{"formula": "KNiBO3", "sg": "P212121", "xc": "PBE+U", "maximum spin magnetic moment on a single atom [μB]": 1.770}
{"formula": "cubic GaSiV6", "sg": "Pm-3", "case": "+1.5% biaxial strain in the (001) plane", "xc": "MACE-MPA-0 (machine-learned potential)", "E_strain [meV atom⁻¹]": 4.125, "⟨σ∥⟩ (tension positive) [GPa]": 3.231}
{"formula": "tetragonal LaNaO6Ti2", "sg": "I-42m", "case": "-1.5% uniaxial strain along [001]", "xc": "DFT (PBEsol)", "E_strain [meV atom⁻¹]": 2.461, "uniaxial stress σ (positive in tension) [GPa]": -4.517}
{"formula": "tetragonal BiCa2O6Ta", "sg": "P4/mmm", "xc": "DFT-LDA", "formation enthalpy [eV atom⁻¹]": -2.48}
{"formula": "trigonal PbSSeZn", "sg": "P3m1", "xc": "HSEsol", "calculated E_gap [eV]": 1.25}
{"formula": "hexagonal Fe3N", "sg": "P6_322", "xc": "DFT (PBE)", "DOS near EF (about ±0.2 eV) [states/eV per atom]": 0.767, "spin polarization around the Fermi energy [%]": -48.21, "maximum spin magnetic moment on a single atom [μB]": 2.109, "experiment": "ordered moment 2.2 μB (powder, for Fe, 4.2 K, time-of-flight neutron diffraction)"}
{"formula": "tetragonal AlLaO4Sr", "sg": "I4mm", "xc": "HSE03", "calculated E_gap [eV]": 4.33}
{"formula": "tetragonal Co4NiSi10", "sg": "I4/m", "xc": "GFN1-xTB (tight binding)", "remark": "without LO-TO splitting", "ω_max(Γ) [cm-1]": 385}
{"formula": "NaNbSe2", "sg": "P63/mmc", "xc": "PET-OMat-S (machine-learned potential)", "elastic modulus C44 [GPa]": 34.28}
{"formula": "Hf2ZrTiO8", "sg": "Pmm2", "case": "-2% biaxial strain in the (001) plane", "xc": "DFT (PBEsol)", "volume [Å³/atom]": 19.3}
{"formula": "monoclinic Pt3S2Se4", "sg": "C2/m", "case": "-2.4% biaxial strain in the (001) plane", "xc": "optB88-vdW", "remark": "doubtful: it relaxed to a cell whose proportions differ from the given one's by over 8%", "calculated minimum direct energy gap [eV]": 0.310}
{"formula": "tetragonal Al5InN6", "sg": "P4/mmm", "xc": "DFT (PBEsol)", "volume [Å³/atom]": 9.2}
{"formula": "monoclinic S3Ti", "sg": "P2_1/m", "case": "+1.5% biaxial strain in the (001) plane", "xc": "PBE+D3(BJ)", "average electron effective mass [m₀]": 0.89}
{"formula": "InAl3O6", "sg": "Pm", "xc": "MACE-MPA-0 (machine-learned potential)", "Voigt–Reuss–Hill shear modulus [GPa]": 35.13, "E_VRH [GPa]": 97.05, "Poisson's ratio (Hill)": 0.381, "longitudinal wave velocity of the polycrystalline aggregate [km s⁻¹]": 6.497, "polycrystalline shear wave velocity [km s⁻¹]": 2.845, "Debye characteristic temperature from elastic data [K]": 427.9}
{"formula": "monoclinic Co2Fe3Pd5", "sg": "C2/m", "case": "+1.6% biaxial strain in the (100) plane, other dimensions held", "xc": "DFT (PBE)", "DOS near EF (about ±0.2 eV) [states/eV per atom]": 0.941, "spin polarization around the Fermi energy [%]": -69.69, "maximum spin magnetic moment on a single atom [μB]": 3.054, "⟨σ∥⟩ (tension positive) [GPa]": 5.783}
{"formula": "Ce2BaSnO6", "sg": "R3", "xc": "MACE-MPA-0+D3(BJ) (machine-learned potential)", "lowest optical-branch frequency at the BZ center (negative for an imaginary mode) [cm-1]": -61.63}
{"formula": "monoclinic HfMo4N6Zr", "sg": "C2/m", "xc": "r2SCAN meta-GGA", "volume [Å³/atom]": 10.9}
{"formula": "zinc blende GaP", "xc": "DFT (PBE)", "density [g cm⁻³]": 4.015, "mean nearest-neighbour distance [Å]": 2.383, "a-axis length [Å]": 5.502, "average Ga-site bond length (4 nearest neighbors) [Å]": 2.383, "experiment": "density 4.1 g/cm³ (zinc blende, direct measurement), a = 5.45 Å (zincblende, table headed low temperature)"}
{"formula": "rhombohedral CdO3Sn", "sg": "R32", "case": "-3% biaxial strain in the (0001) plane", "xc": "MACE-MPA-0 (machine-learned potential)", "remark": "without LO-TO splitting", "ω_max(Γ) [cm-1]": 627}
{"formula": "tetragonal HfO6Sr2Ti", "sg": "P4/mmm", "case": "at 5 GPa", "xc": "DFT (PBEsol)", "a-axis length [Å]": 3.980, "cell length c [Å]": 7.893, "density [g cm⁻³]": 6.610, "mean nearest-neighbour distance [Å]": 2.112, "minimum first-shell distance around Ti [Å]": 1.898, "d_max from Ti to its first coordination shell [Å]": 1.990}
{"formula": "BaO", "sg": "P4/nmm", "xc": "HSE06 hybrid DFT", "calculated E_gap [eV]": 4.72, "experiment": "BaO (Fm-3m): band gap 3.8 eV"}
{"formula": "Cs2O6IBr", "sg": "Cm", "xc": "r²SCAN+D4", "remark": "doubtful: it includes the strain energy of another functional's geometry", "formation enthalpy [eV atom⁻¹]": -0.99}
{"formula": "tetragonal GeSn2", "sg": "I-4m2", "xc": "PET-OMat-S (machine-learned potential)", "volume [Å³/atom]": 32.3}
{"formula": "tetragonal Bi3In5", "sg": "I4/mcm", "case": "+0.75% uniaxial strain along [110]", "xc": "DFT (PBE)", "calculated E_gap [eV]": 0.00, "experiment": "unstrained Bi3In5 (tetragonal, I4/mcm): band gap 0 eV (a metal, no gap)"}